Calculated properties

According to GW (G0W0 from PBEsol), ilmenite-type LiO$_3$Ta has a calculated smallest valence-to-conduction band gap at the same k-point of 6.450 eV. Experiment gives LiO3Ta (R3c) a smallest direct gap of 4.9 eV (298 K).
According to PBE+D3(BJ), Bi2Te3 (space group R-3m) has an atomic volume of 33 Å3/atom. As measured, it has a volume of 33.87 Å³/atom (diffraction).
According to PET-OMat-S (machine-learned potential), LiZn4PBi2 (space group P4/mmm) (remark: without LO-TO splitting) has a maximum zone-center phonon frequency (no LO-TO splitting) of 405 cm^-1.
At the DFT-r2SCAN level, CsSi3VO9 (space group P-6c2) shows a largest atomic spin magnetic moment of 0.000 Bohr magnetons.
According to PET-OMat-S (machine-learned potential), RuTe$_2$ (space group Pa$\bar{3}$) ((001) plane strained biaxially by +3%) has an atomic volume of 23 Å3/atom. In the lab, unstrained RuTe2 (Pa-3) shows a volume of 21.75 Å³/atom (diffraction).
According to DFT-PBE, PdSi$_2$Ti (space group Pmc2$_1$) ((001) plane strained biaxially by +3%) (remark: doubtful: the average over energy may be far from the value at the Fermi level itself, and can even change the other way) has an average DOS within approximately ±0.2 eV of the Fermi level of 0.416 states/eV per atom.
At the DFT (LDA) level, KLaO$_2$ (space group R$\bar{3}$m) ((10$\bar{1}$0) plane strained biaxially by +1.2%) shows an atomic volume of 18 Å3/atom. Measurements on unstrained KLaO2 (R-3m) find a volume of 18.49 Å³/atom (diffraction).
According to DFT (LDA), In (space group I4/mmm) has an average DOS within approximately ±0.2 eV of the Fermi level of 0.442 states/eV per atom and an average electron speed at the Fermi level of 15.06 10⁵ m/s.
According to PBE+D3(BJ), GaIn$_3$Se$_3$Te (space group P3m1) (P = 1 GPa) has a unit-cell parameter a of 4.000 angstrom, a length of lattice vector c of 16.50 angstrom, a D$_{calc}$ of 5.654 g/cm^3, a mean distance to the closest neighbouring atom of 2.636 angstrom, a smallest first-neighbour distance of tellurium of 2.788 angstrom and a largest Te–ligand distance in the first coordination shell of 2.788 angstrom.
According to rigid-ion Morse (force field), ordered Sn$_{0.75}$Ge$_{0.25}$O$_2$ (space group Immm) (sheared by +1.5% between the [010] and [100] axes) has a ΔE vs. the undeformed cell of 1.254 meV/atom and a shearing stress (τ) of 2.368 GPa.
According to PET-OMat-S (machine-learned potential), ordered Sn$_{0.75}$Si$_{0.25}$C (space group P$\bar{4}$3m) ((001) plane strained biaxially by +1.2%) has a ΔE vs. the undeformed cell of 3.270 meV/atom and a mean in-plane normal stress in the tension-positive convention of 2.939 GPa.
At the HSE06@PBE level, MgO$_6$Sn$_2$Zn (space group R3) ((0001) plane strained biaxially by +1.2%) shows a calculated smallest valence-to-conduction band gap at the same k-point of 3.745 eV.
According to revTPSS, Al$_2$CoLa (space group Cmmm) (remark: doubtful: it includes the strain energy of another functional's geometry) has a formation energy from the elements of -0.3 eV/atom.
At the rev-vdW-DF2 level, CdI2-type Br$_2$Co (ferromagnetic (10$\bar{1}$1) planes stacked antiferromagnetically) shows a magnetic moment of 0.0 Bohr magnetons per atom.
According to HSE06@PBE, InAl3Sb4 (space group Amm2) (+2% uniaxial strain along [001]) has a calculated smallest valence-to-conduction band gap at the same k-point of 1.247 eV.
According to DFT-PBE, TiZr2O6 (space group Immm) (at 1.5 GPa) has a calculated smallest valence-to-conduction band gap at the same k-point of 1.806 eV.
At the DFT (LDA) level, P$_2$Se$_5$ (space group Fdd2) shows a hole effective mass (harmonic mean over directions) of 0.853 m_0.
At the RPBE level, SnGeSi4O12 (space group C2) (-2.4% biaxial strain in the (001) plane, other dimensions held) (remark: doubtful: it includes the strain energy of another functional's geometry) shows a ΔE vs. the undeformed cell of 8.743 meV/atom.
At the WC level, NbO$_6$Sr$_2$Ti (space group P4/mmm) shows an atomic volume of 12 Å3/atom.
According to HSE06@PBE, MgSe (space group P6$_3$mc) (with the lattice vectors of MgS) has a calculated E$_{gap}$ of 4.2 eV. In experiments on unstrained MgSe (zinc blende, F-43m), the band gap is 4.05 eV (300 K).
According to PET-OMat-S (machine-learned potential), ordered Al$_{0.75}$Ga$_{0.25}$Sb (space group P$\bar{4}$3m) has an atomic volume of 30 Å3/atom.
At the DFT-PBE level, AsMn$_3$P$_2$Pd$_3$ (space group P$\bar{6}$2m) shows an atomic volume of 15 Å3/atom.
According to PBE+D3(BJ), AgF$_4$Li (space group P2$_1$/c) (under uniaxial strain of +4.5% in the [100] direction) (remark: doubtful) has an average electron effective mass of 3.42 m_0.
According to DFT-HSE06, SnPbSeTe (space group P21/m) (+2.4% biaxial strain in the (100) plane) (remark: doubtful: the step to a band edge, which was taken from another method's bands, may not hold here) has a calculated smallest valence-to-conduction band gap at the same k-point of 0.577 eV.